DFT results

Q: What does r2SCAN+D3(BJ) give for triclinic C8H8O2Se2 [P-1]?
A: The heat of formation is -0.16 eV/atom.

Q: What does PBEsol give for monoclinic LaYRh2In4 [C2/m] (at p = 4.5 GPa)?
A: The N(E) within ~0.4 eV of EF is 0.498 states/eV per atom.

Q: What does r2SCANh give for trigonal CsInBiH [P3m1] (remark: doubtful)?
A: The calculated VBM–CBM gap is 0.65 eV.

Q: What does PET-OMat-S (machine-learned potential) give for rhombohedral YNiAl4Si2 [R-3m]?
A: The K0 is 82 GPa.

Task: estimate the r²SCAN result for trigonal Ge2SnSSe2 [P-3m1].
Answer: volume 22.9 Å³/atom

Q: What does r²SCAN give for triclinic Ag2CdSnS2Se2 [P1]?
A: The crystal density is 5.231 g/cm3, the average distance from each atom to its closest neighbor is 2.472 Å, the unit-cell parameter a is 7.026 Å, the unit cell dimension b is 7.064 Å and the lattice constant c is 8.914 Å.

Task: estimate the RS-DDH result for spinel ZnGa2O4 [Fd-3m] (+1.6% uniaxial strain along [001], other dimensions held).
Answer: calculated minimum direct band gap 4.984 eV

Task: estimate the r2SCAN+rVV10 result for triclinic C12H4I4O2S4 [P-1] (under biaxial strain of -1% in the (100) plane).
Answer: unit-cell parameter a 6.902 Å, unit cell dimension b 7.356 Å, lattice constant c 9.646 Å, crystal density 3.186 g/cm3, average distance from each atom to its closest neighbor 1.426 Å and shortest O–neighbor distance in the first coordination shell 1.239 Å
Measurements on C12H4I4O2S4 (P-1) find a = 7.1, b = 7.729, c = 9.751 Å (single crystal, 300 K, synchrotron single-crystal X-ray diffraction, on the paper's own axes).

Task: estimate the PBE+U result for Sr2Fe2Ti4O13 [C2/m].
Answer: volume 12.8 Å³/atom

Task: estimate the r2SCAN+rVV10 result for monoclinic C10H10Br2N2Pd [C2/m] (remark: doubtful).
Answer: direction-averaged hole mass mh (harmonic mean) 4.198 m₀

Q: What does HSEsol give for URuSn5 [P4/mmm]?
A: The calculated VBM–CBM gap is 0.00 eV.

Q: What does MVS give for orthorhombic SrSn3Ti4O12 [Amm2] (at p = 16 GPa) (remark: doubtful)?
A: The electron effective mass m* is 0.90 m₀.

Q: What does B3LYP give for cubic CsVN2 [Fd-3m]?
A: The calculated minimum direct band gap is 1.594 eV, the G_Hill is 50.15 GPa, the aggregate Young's modulus Y (VRH) is 131.0 GPa, the C11 is 157.9 GPa, the C12 is 89.85 GPa and the C44 is 65.04 GPa.

Task: estimate the r²SCAN result for cubic ZrRuCoIn [F-43m].
Answer: transverse elastic wave velocity in the polycrystal 3.119 km/s and Debye temperature from elastic wave velocities 410.9 K

Q: What does mTASK give for monoclinic Bi2SSe2 [C2/m] (at p = 0.5 GPa)?
A: The calculated minimum direct band gap is 1.951 eV.

Task: estimate the HSEsol result for CsClF [I4/mmm].
Answer: calculated minimum direct band gap 4.865 eV

Task: estimate the r2SCAN+D3(BJ) result for rhombohedral PtN2O2 [R-3m] (uniaxial [1-100] strain of +2.4%).
Answer: strong-absorption edge at α = 10 × 10⁴ cm⁻¹ 2.469 eV, reflectivity at 589 nm 21.66 %, refractive index n (λ = 589 nm) 2.741, extinction coefficient at 589 nm 0.002, refractive index n (λ = 193 nm) 1.551 and extinction coefficient at 193 nm 1.129

Q: What does r²SCAN give for In3AlP3As [Amm2]?
A: The crystal density is 4.489 g/cm3, the average distance from each atom to its closest neighbor is 2.490 Å, the unit-cell parameter a is 4.129 Å, the unit cell dimension b is 8.265 Å, the lattice constant c is 11.69 Å and the mean bond length between the Al site and its 4 nearest neighbours is 2.435 Å.

Q: What does OFR2 give for L10 PtNi?
A: The magnetic moment per atom is 0.54 μB per atom.
In experiments on Ni0.5Pt0.5 (alloy, Fm-3m), the saturation moment per atom is 0.22 μB (average moment per atom).

Task: estimate the r²SCAN result for U3Si [I4/mcm].
Answer: volume 18.9 Å³/atom
Experiment gives it a volume of 19.77 Å³/atom (diffraction).

Q: What does Stillinger-Weber (force field) give for HgZn2Cd2STe4 [P1] (P1 order with 56% unlike pairs)?
A: The transverse elastic wave velocity in the polycrystal is 1.883 km/s and the Debye temperature from elastic wave velocities is 203.1 K.

Q: What does BEEF-vdW give for tetragonal Sc4ZrCd5 [P4/mmm]?
A: The N(E) within ~0.2 eV of EF is 1.123 states/eV per atom.

Q: What does r²SCAN give for orthorhombic In2W3O12 (indium tungstate) [Pbcn]?
A: The calculated VBM–CBM gap is 5.07 eV.

Q: What does r²SCAN give for monoclinic Nb8Co4SnSb3 [Cm] (under biaxial strain of -3.6% in the (100) plane)?
A: The unit-cell parameter a is 11.11 Å, the unit cell dimension b is 7.116 Å, the lattice constant c is 7.555 Å, the crystal density is 8.893 g/cm3, the average distance from each atom to its closest neighbor is 2.486 Å and the shortest Sb–neighbor distance in the first coordination shell is 2.444 Å.

Q: What does SevenNet-0 (machine-learned potential) give for orthorhombic Mn2IrCo2CuAl2 [I222]?
A: The transverse elastic wave velocity in the polycrystal is 1.982 km/s and the Debye temperature from elastic wave velocities is 286.4 K.

Q: What does MGGAC give for monoclinic WSn3S6Se2 [Pm]?
A: The N(E) within ~0.4 eV of EF is 0.178 states/eV per atom.

Task: estimate the r²SCAN result for rhombohedral Y4Ag2ZnGa [R-3m].
Answer: heat of formation -0.45 eV/atom

Q: What does r²SCAN give for cubic IrPd3 [Pm-3m] (using the IrRh3 cell parameters)?
A: The G_Hill is 113.7 GPa, the aggregate Young's modulus Y (VRH) is 304.3 GPa, the C11 is 409.6 GPa, the C12 is 265.3 GPa, the C44 is 154.2 GPa and the Poisson's ratio (Voigt–Reuss–Hill average) is 0.338.

Task: estimate the HSE06 result for tetragonal Zr2TaCu3 [P4/mmm] (remark: doubtful: the cells may be in different spin or electronic states, so their differences needn't come from the stated change).
Answer: N(E) within ~0.2 eV of EF 0.856 states/eV per atom

Q: What does PBEsol give for tetragonal La2ZnSi [P4/mmm] (remark: without LO-TO splitting)?
A: The top zone-centre optical mode is 211 1/cm.

Task: estimate the r²SCAN result for monoclinic Ir2NiCu2Al5 [Cm] (under biaxial strain of -1.5% in the (010) plane).
Answer: N(E) within ~0.2 eV of EF 0.369 states/eV per atom, elastic strain energy 6.108 meV per atom and mean biaxial stress (tension positive) -4.776 GPa

Task: estimate the PET-OMat-S (machine-learned potential) result for cubic RuIr7 [Fm-3m].
Answer: G_Hill 215.8 GPa, aggregate Young's modulus Y (VRH) 531.2 GPa, C11 551.2 GPa, C12 218.2 GPa, C44 256.6 GPa and Poisson's ratio (Voigt–Reuss–Hill average) 0.231